{"compound": "GeBiGaTe4", "space_group": "#160", "system": "+1% biaxial strain in the (0001) plane", "method": "rev-vdW-DF2", "strain-induced change in total energy [meV atom⁻¹]": 0.992, "mean in-plane normal stress in the tension-positive convention [GPa]": 0.574}
{"compound": "Mn3ZnTe4", "space_group": "#215", "method": "PBEsol", "V/N [Å^3/atom]": 29.7}
{"compound": "MgAg", "space_group": "R-3m", "method": "PBEsol", "remark": "doubtful", "energy difference ΔE with respect to the P3m1 phase [meV atom⁻¹]": -53.52}
{"compound": "InGaAl2O6", "space_group": "#8", "system": "+1.5% biaxial strain in the (010) plane", "method": "PBEsol", "V/N [Å^3/atom]": 11.1}
{"compound": "Li3Bi", "space_group": "#194", "system": "-0.8% uniaxial strain along [0001]", "method": "PBE+D3", "hole eff. mass (directional harmonic avg.) [mₑ]": 0.247}
{"compound": "SiC", "space_group": "#156", "system": "-1.5% biaxial strain in the (10-10) plane", "method": "PET-OMAD-S (machine-learned potential)", "V/N [Å^3/atom]": 10.1, "experiment": "unstrained SiC (24-layer polytype, R3m): volume = 10.37 Å³/atom (diffraction)"}
{"compound": "Ta2NbVO10", "space_group": "#38", "method": "r²SCAN+D3(BJ)", "remark": "doubtful", "average electron effective mass [mₑ]": 1.46}
{"compound": "InGa3P3Sb", "space_group": "#25", "method": "PBEsol+D3(BJ)", "mean density of states in a window of roughly ±0.2 eV centred on E_F [states/eV per atom]": 0.021}
{"compound": "MgZnO2", "space_group": "R-3m", "method": "LDA (VWN)", "average electron effective mass [mₑ]": 0.27}
{"compound": "SnSe", "space_group": "Fm-3m", "system": "on the lattice of GeSe", "method": "PBE", "G_Hill [GPa]": 37.20, "Young's modulus (Voigt–Reuss–Hill average) [GPa]": 100.2, "single-crystal elastic constant C11 [GPa]": 275.8, "single-crystal elastic constant C12 [GPa]": 24.71, "single-crystal elastic constant C44 [GPa]": 11.13, "ν_VRH": 0.346, "experiment": "unstrained SnSe (α, Pnma): shear modulus = 16 GPa, Young's modulus = 39 GPa, Poisson's ratio = 0.22"}
{"compound": "ordered Sc0.5Al0.5N", "space_group": "#156", "system": "on the lattice of InAlN2", "method": "PBE", "hole eff. mass (directional harmonic avg.) [mₑ]": 2.297}
{"compound": "L12 Fe3Ge", "method": "PBEsol", "length of lattice vector a [Å]": 3.597, "calculated density [g/cm3]": 8.569, "mean NN distance [Å]": 2.543, "minimum distance from Fe to its nearest neighbors [Å]": 2.543, "distance from Fe to its farthest first-shell neighbor [Å]": 2.543, "experiment": "a = 3.66 Å (cubic L1_2 (ε1))"}
{"compound": "PbTiS3", "space_group": "#221", "system": "at 3 GPa", "method": "PET-OMat-S (machine-learned potential)", "V/N [Å^3/atom]": 21.0}
{"compound": "LuAl3O6", "space_group": "#146", "method": "r2SCAN", "hole eff. mass (directional harmonic avg.) [mₑ]": 2.471}
{"compound": "K2InAs", "space_group": "#194", "method": "PBEsol", "calculated density [g/cm3]": 3.539, "mean NN distance [Å]": 3.231, "length of lattice vector a [Å]": 5.275, "c lattice constant [Å]": 10.44, "average distance from the In site to its 3 nearest neighbors [Å]": 3.045}
{"compound": "PbRuS4", "space_group": "#65", "method": "MACE-MPA-0 (machine-learned potential)", "V/N [Å^3/atom]": 23.1}